First-principles data

Q: What does r2SCAN shifted to the HSE06 gap give for Ba4GaNbO8 (space group P21/c)?
A: The refractive index at long wavelengths is 1.96, the electronic permittivity is 3.82, the refractive index at 589 nm is 2.00, the birefringence at long wavelengths is 0.027, the birefringence at 589 nm is 0.029 and the Abbe number is 34.

Q: What does r2SCAN shifted to the HSE06 gap give for BaSrLaNbO6 (space group P222)?
A: The refractive index at long wavelengths is 2.04, the electronic permittivity is 4.14, the refractive index at 589 nm is 2.08, the birefringence at long wavelengths is 0.006, the birefringence at 589 nm is 0.006 and the Abbe number is 30.

Task: estimate the r2SCAN+rVV10 shifted to the HSE06 gap result for 2Ha-tantalum diselenide.
Answer: refractive index at long wavelengths 4.57, electronic permittivity 20.9, refractive index at 589 nm 2.89, birefringence at long wavelengths 1.917, birefringence at 589 nm 0.416 and onset of direct absorption at 1 per μm 0.57 eV

Q: What does r2SCAN+rVV10 shifted to the HSE06 gap give for PdAs2F8 (space group C2/m)?
A: The refractive index at long wavelengths is 1.65, the electronic permittivity is 2.71, the refractive index at 589 nm is 1.68, the birefringence at long wavelengths is 0.228, the birefringence at 589 nm is 0.262 and the Abbe number is 27.

Task: estimate the r2SCAN+rVV10 shifted to the HSE06 gap result for tunisite (NaCa2Al4(CO3)4(OH)8Cl).
Answer: refractive index at long wavelengths 1.58, electronic permittivity 2.51, refractive index at 589 nm 1.60, birefringence at long wavelengths 0.036, birefringence at 589 nm 0.037 and Abbe number 71
When it is measured, the refractive index is 1.573 (tunisite, at 589 nm, in the basal plane).

Q: What does r2SCAN shifted to the HSE06 gap give for Pb2TiO9As2 (space group P2_1/c)?
A: The refractive index at long wavelengths is 2.09, the electronic permittivity is 4.36, the refractive index at 589 nm is 2.15, the birefringence at long wavelengths is 0.047, the birefringence at 589 nm is 0.054 and the Abbe number is 24.

Task: estimate the r2SCAN+rVV10 shifted to the HSE06 gap result for ScRb3S3 (space group C2/m).
Answer: refractive index at long wavelengths 1.86, electronic permittivity 3.46, refractive index at 589 nm 1.93, birefringence at long wavelengths 0.075, birefringence at 589 nm 0.088 and Abbe number 18

Q: What does r2SCAN shifted to the HSE06 gap give for SnCr2K2S6 (space group C2/m)?
A: The refractive index at long wavelengths is 2.44, the electronic permittivity is 5.96, the refractive index at 589 nm is 2.66, the birefringence at long wavelengths is 0.292, the birefringence at 589 nm is 0.431 and the Abbe number is 6.9.

Task: estimate the r2SCAN shifted to the HSE06 gap result for Na2K4TeO6 (space group P2_1/c).
Answer: refractive index at long wavelengths 1.69, electronic permittivity 2.84, refractive index at 589 nm 1.71, birefringence at long wavelengths 0.013, birefringence at 589 nm 0.014 and Abbe number 40

Q: What does r2SCAN shifted to the HSE06 gap give for PbP7 (space group P2_1/c)?
A: The refractive index at long wavelengths is 3.41, the electronic permittivity is 11.6, the refractive index at 589 nm is 4.27, the birefringence at long wavelengths is 0.158, the birefringence at 589 nm is 0.542 and the onset of direct absorption at 1 per μm is 1.81 eV.

Q: What does r2SCAN+U+rVV10 shifted to the HSE06 gap give for Na2SrMnI6 (space group R3)?
A: The refractive index at long wavelengths is 1.93, the electronic permittivity is 3.73, the refractive index at 589 nm is 1.99, the birefringence at long wavelengths is 0.003, the birefringence at 589 nm is 0.004 and the Abbe number is 22.

Q: What does r2SCAN+rVV10 shifted to the HSE06 gap give for cadmium diarsenide (space group I4_122)?
A: The refractive index at long wavelengths is 3.49, the electronic permittivity is 12.2, the refractive index at 589 nm is 4.38, the birefringence at long wavelengths is 0.165, the birefringence at 589 nm is 0.139 and the onset of direct absorption at 1 per μm is 1.74 eV.
Measurements on it find an electronic permittivity of 10 (high-frequency reflectivity) and a size of the birefringence of 0.36 (at 1300 nm, optically positive, infrared dispersion of the refractive indices).

Task: estimate the r2SCAN shifted to the HSE06 gap result for Rb2H2Cl3F (space group Fmm2).
Answer: refractive index at long wavelengths 1.54, electronic permittivity 2.39, refractive index at 589 nm 1.56, birefringence at long wavelengths 0.104, birefringence at 589 nm 0.111 and Abbe number 51

Q: What does r2SCAN+rVV10 shifted to the HSE06 gap give for MnFr2Te2 (space group Ibam)?
A: The refractive index at long wavelengths is 2.19, the electronic permittivity is 4.78, the refractive index at 589 nm is 2.36, the birefringence at long wavelengths is 0.121, the birefringence at 589 nm is 0.173 and the Abbe number is 8.1.

Q: What does r2SCAN shifted to the HSE06 gap give for holmium hydride oxide (space group F-43m) (remark: 4f levels left out)?
A: The refractive index at long wavelengths is 2.04, the electronic permittivity is 4.15, the refractive index at 589 nm is 2.08, the Abbe number is 32, the onset of direct absorption at 1 per μm is 5.48 eV and the calculated onset above band gap is 0.49 eV.

Task: estimate the r2SCAN+rVV10 shifted to the HSE06 gap result for AcLaTl2Se4 (space group P2/m).
Answer: refractive index at long wavelengths 2.63, electronic permittivity 6.89, refractive index at 589 nm 2.86, birefringence at long wavelengths 0.003, birefringence at 589 nm 0.004 and onset of direct absorption at 1 per μm 2.94 eV

Task: estimate the r2SCAN+rVV10 shifted to the HSE06 gap result for Pa2SeBr8 (space group C2/m).
Answer: refractive index at long wavelengths 2.17, electronic permittivity 4.70, refractive index at 589 nm 2.93, birefringence at long wavelengths 0.332, birefringence at 589 nm 1.365 and onset of direct absorption at 1 per μm 2.02 eV

Q: What does r2SCAN shifted to the HSE06 gap give for strontium pyrovanadate (space group P-1)?
A: The refractive index at long wavelengths is 1.96, the electronic permittivity is 3.85, the refractive index at 589 nm is 2.01, the birefringence at long wavelengths is 0.067, the birefringence at 589 nm is 0.075 and the Abbe number is 27.

Task: estimate the r2SCAN shifted to the HSE06 gap result for Ta8O45S8 (space group R-3).
Answer: refractive index at long wavelengths 1.83, electronic permittivity 3.37, refractive index at 589 nm 1.90, birefringence at long wavelengths 0.012, birefringence at 589 nm 0.032 and onset of direct absorption at 1 per μm 2.18 eV

Task: estimate the r2SCAN shifted to the HSE06 gap result for CdScNpO6 (space group P-31c).
Answer: refractive index at long wavelengths 2.18, electronic permittivity 4.74, refractive index at 589 nm 2.27, birefringence at long wavelengths 0.189, birefringence at 589 nm 0.209 and Abbe number 15

Q: What does r2SCAN+U+rVV10 shifted to the HSE06 gap give for HfNiCl6 (space group P-31c)?
A: The refractive index at long wavelengths is 1.89, the electronic permittivity is 3.59, the refractive index at 589 nm is 1.94, the birefringence at long wavelengths is 0.044, the birefringence at 589 nm is 0.050 and the Abbe number is 30.

Task: estimate the r2SCAN shifted to the HSE06 gap + spin-orbit coupling result for CsKPtF6 (space group P-31c).
Answer: refractive index at long wavelengths 1.46, electronic permittivity 2.14, refractive index at 589 nm 1.47, birefringence at long wavelengths 0.008, birefringence at 589 nm 0.008 and Abbe number 56

Q: What does r2SCAN shifted to the HSE06 gap give for NaGd2RuO6 (space group P21/c)?
A: The refractive index at long wavelengths is 2.24, the electronic permittivity is 5.00, the refractive index at 589 nm is 2.35, the birefringence at long wavelengths is 0.068, the birefringence at 589 nm is 0.076 and the Abbe number is 12.

Task: estimate the r2SCAN+rVV10 shifted to the HSE06 gap result for mercurous bromide (space group I4/mmm).
Answer: refractive index at long wavelengths 2.41, electronic permittivity 5.79, refractive index at 589 nm 2.59, birefringence at long wavelengths 0.661, birefringence at 589 nm 0.867 and Abbe number 9.5
In the lab, it shows a refractive index of 2.12 (β, tetragonal, in the basal plane).

Task: estimate the r2SCAN+rVV10 shifted to the HSE06 gap result for La2Ba2Se5 (space group Cmce).
Answer: refractive index at long wavelengths 2.55, electronic permittivity 6.48, refractive index at 589 nm 2.78, birefringence at long wavelengths 0.040, birefringence at 589 nm 0.111 and onset of direct absorption at 1 per μm 2.22 eV

Task: estimate the r2SCAN shifted to the HSE06 gap result for Rb2GaF5 (space group P4/mmm).
Answer: refractive index at long wavelengths 1.40, electronic permittivity 1.95, refractive index at 589 nm 1.40, birefringence at long wavelengths 0.002, birefringence at 589 nm 0.002 and Abbe number 100

Task: estimate the r2SCAN shifted to the HSE06 gap result for SrP2TeO8 (space group P2_1/c).
Answer: refractive index at long wavelengths 1.78, electronic permittivity 3.17, refractive index at 589 nm 1.81, birefringence at long wavelengths 0.103, birefringence at 589 nm 0.111 and Abbe number 44

Q: What does r2SCAN+U shifted to the HSE06 gap give for MnLa4Si3O13 (space group P6_3)?
A: The refractive index at long wavelengths is 1.85, the electronic permittivity is 3.43, the refractive index at 589 nm is 1.88, the birefringence at long wavelengths is 0.015, the birefringence at 589 nm is 0.016 and the Abbe number is 51.

Q: What does r2SCAN shifted to the HSE06 gap give for Ag3TlS2 (space group Pbcn)?
A: The refractive index at long wavelengths is 3.04, the electronic permittivity is 9.21, the refractive index at 589 nm is 3.71, the birefringence at long wavelengths is 0.070, the birefringence at 589 nm is 0.547 and the onset of direct absorption at 1 per μm is 1.54 eV.

Q: What does r2SCAN shifted to the HSE06 gap give for SrCa2AsN (space group P4/mmm)?
A: The refractive index at long wavelengths is 2.73, the electronic permittivity is 7.44, the refractive index at 589 nm is 3.07, the birefringence at long wavelengths is 0.158, the birefringence at 589 nm is 0.063 and the onset of direct absorption at 1 per μm is 1.12 eV.

Q: What does r2SCAN+rVV10 shifted to the HSE06 gap give for C7H7IO (space group Pca2_1)?
A: The refractive index at long wavelengths is 1.80, the electronic permittivity is 3.26, the refractive index at 589 nm is 1.85, the birefringence at long wavelengths is 0.318, the birefringence at 589 nm is 0.356 and the Abbe number is 23.

Q: What does r2SCAN+rVV10 shifted to the HSE06 gap give for SnTiF6 (space group P2/c)?
A: The refractive index at long wavelengths is 1.69, the electronic permittivity is 2.84, the refractive index at 589 nm is 1.72, the birefringence at long wavelengths is 0.050, the birefringence at 589 nm is 0.050 and the Abbe number is 28.